G0W0@r2SCAN run on SiP in P-3m1 finished: least direct gap by G0W0 from r2SCAN = 3.04 eV, excess of the least direct gap over the band gap by G0W0 from r2SCAN = 1.18 eV [lab value: SiP (Cmc21): band gap = 1.71 eV]